DFT results

MVS run on Mg2Ti2Ir2InAl in P-4m2, -1% biaxial strain in the (001) plane (remark: doubtful) finished: effective mass of electrons = 0.98 m_0
DFT-r2SCAN run on SnMgSSe, sheet, +2.25% biaxial strain in its plane (remark: without LO-TO splitting) finished: highest Γ-point phonon frequency = 403 cm-1
DFT-HSE06 run on Sc3Ru2Ga in P4/mmm finished: lowest Γ-point phonon frequency excluding acoustic modes (imaginary reported as negative) = 107.4 cm-1
SevenNet-0 (machine-learned potential) run on Mn1 O4 Ti1 in P21/c, +2% biaxial strain in the (001) plane finished: E_strain = 6.560 meV atom⁻¹, average in-plane stress (tensile positive) = 4.942 GPa
PBEsol+DMFT run on Hf1 Hg3 Mn2 in P4/mmm finished: largest paramagnetic-state d-shell local moment at long times = 3.583 μB, maximum instantaneous local moment of a d shell = 3.689 μB
r²SCAN+SOC run on L21 Ni2CuSn, -3% biaxial strain in the (111) plane finished: V/N = 12.5 Å3/atom [measured: unstrained Ni2CuSn (Fm-3m): volume 13.05 Å³/atom (diffraction)]
r²SCAN+D3(BJ) run on C2H3AuClN in P21/m, at 1.5 GPa (remark: without LO-TO splitting) finished: highest Γ-point phonon frequency = 3126 cm-1
DFT-PBEsol run on C1 Cr2 P4 Ti2 Zr1 in Imm2 finished: E_form = -0.62 eV per atom
vdW-DF-C09 run on silicon tetrafluoride in C2/c finished: effective mass of electrons = 1.21 m_0
DFT-r2SCAN run on Al7 As2 Sb5 in R3m, -1% biaxial strain in the (0001) plane finished: effective mass of electrons = 0.22 m_0
DFT-PBEsol run on Sb2Te2Se in Immm finished: bulk modulus B = 39 GPa [measured: Sb2Te2Se (R-3m): bulk modulus 44 GPa (powder, high-pressure X-ray diffraction)]
WC run on Ca2 Pb2 Sb2 Se1 in I4/mmm finished: lowest Γ-point phonon frequency excluding acoustic modes (imaginary reported as negative) = -55.04 cm-1
SOGGA run on Al7 Cu2 Pt5 in Cmmm, -2.4% biaxial strain in the (001) plane finished: V/N = 13.6 Å3/atom
TASK run on Mo2 Se4 Te2 W1 in P3m1 finished: theoretical minimum direct band gap = 0.636 eV
DFT-r2SCAN run on Pt4AgPdSi2 in Cm (remark: doubtful: it includes the strain energy of another functional's geometry) finished: E_form = -0.40 eV per atom
GAM run on beta-Mn2V2O7 in C2/m, -1.6% biaxial strain in the (001) plane finished: lowest Γ-point phonon frequency excluding acoustic modes (imaginary reported as negative) = 59.19 cm-1
DFT-HSE06 run on gallium tantalate in Immm finished: E_form = -2.47 eV per atom
vdW-DF-cx run on Al1 Mg2 Y3 in P-3m1 finished: electronic density of states near the Fermi level (within about 0.2 eV) = 0.965 states/eV per atom
DFT-r2SCAN run on MgPb3Sn2Te6 in P3m1 finished: theoretical E_gap = 0.63 eV
SCAN+rVV10 run on Cd4 Se5 Sn1 in I-4, on the lattice of Cd4ZnSe5 finished: theoretical minimum direct band gap = 1.503 eV
rev-vdW-DF2 run on 2H-tin disulfide finished: V/N = 23.0 Å3/atom
SevenNet-l3i5 (machine-learned potential) run on Ga1 Hf1 Rh1 in Pnma finished: E_form = -0.80 eV per atom
optB88-vdW run on Se5 Sn1 Te1 Zn5 in P3m1 finished: V/N = 25.6 Å3/atom
DFT-r2SCAN run on In2 Lu1 Ni1 in Cmcm, +2.4% biaxial strain in the (001) plane, other dimensions held finished: average distance from each atom to its closest neighbor = 2.726 Å, d_min(In–first shell) = 2.660 Å, first-shell In bond distance (max.) = 3.432 Å
DFT-r2SCAN run on Fe6CoPt2Ni in P4mm, at 2.5 GPa finished: ΔV/V = -1.194 %
LDA (VWN) run on Gd1 H1 S1 in P-6m2 finished: hole effective mass m_h* harmonically averaged over directions = 0.144 m_0, max. atomic spin moment m_s = 6.958 μB
MS-PBEl run on D022 VPt3 in I4/mmm, +2.4% biaxial strain in the (001) plane finished: net spin moment = 0.24 Bohr magnetons per atom [measured: unstrained VPt3 (I4/mmm): saturation moment per atom 0.025 μB (4.2 K, high-field magnetization to 150 kOe)]
DFT-r2SCAN run on HfFeNi6 in P4/mmm, +2% uniaxial strain along [001] finished: electronic density of states near the Fermi level (within about 0.2 eV) = 0.533 states/eV per atom, spin polarization ratio near the Fermi energy = -65.37 %, max. atomic spin moment m_s = 3.279 μB
PET-OMat-S (machine-learned potential) run on Mg1 Mn1 Nb6 in Pm-3 finished: bulk modulus B = 164 GPa
PET-MAD-S 1.6 (machine-learned potential) run on Mg2Cd2HgTe5 in Cm, -1% biaxial strain in the (001) plane finished: E_strain = 0.893 meV atom⁻¹, average in-plane stress (tensile positive) = -0.427 GPa
B3LYP run on CaOF in C2/m, +3.6% biaxial strain in the (001) plane, other dimensions held finished: theoretical E_gap = 5.84 eV
DFT-r2SCAN run on ordered Mg0.5Cd0.25Zn0.25S in P3m1, +2.4% biaxial strain in the (0001) plane finished: hole effective mass m_h* harmonically averaged over directions = 0.742 m_0, E_strain = 8.545 meV atom⁻¹, average in-plane stress (tensile positive) = 2.546 GPa